Calculations on a sheet of Mo3WS8 with HSE06@PBE yield a calculated E_g^dir of 2.187 eV.
Calculations on VNbS2Se2 [P3m1] (on the lattice of MoNbS2Se2) with PBE yield a net magnetization of 0.2 μB/atom.
With PBEsol, we obtain for 8H-SiC (ε_biax = +1% in the (0001) plane) an E_strain of 3.778 meV per atom and an avg. in-plane stress (+ = tension) of 5.711 GPa.
With PET-OMat-S (machine-learned potential), we obtain for IrPtSi2 [Pmm2] a bulk modulus B_0 of 191 GPa.
With PET-OMAD-S (machine-learned potential), we obtain for In2GaTe3 [P-3m1] a bulk modulus B_0 of 47 GPa.
With PBE, we obtain for CoCuSi2 [Pmn2_1] a longest Cu bond length in the first coordination shell of 2.741 angstrom.
With PBEsol, we obtain for MgZn2S2Se [P3m1] a lowest optical-branch frequency at the BZ center (negative for an imaginary mode) of 56.04 1/cm, a mean clamped-ion dielectric constant of 5.731 and a zero-frequency electronic refractive index (directional average) of 2.394.
With MACE-MPA-0 (machine-learned potential), we obtain for SrZrO3 [Amm2] a cell volume per atom of 15 A^3/atom. As measured, SrZrO3 (Pnma) has a volume of 13.79 Å³/atom (diffraction).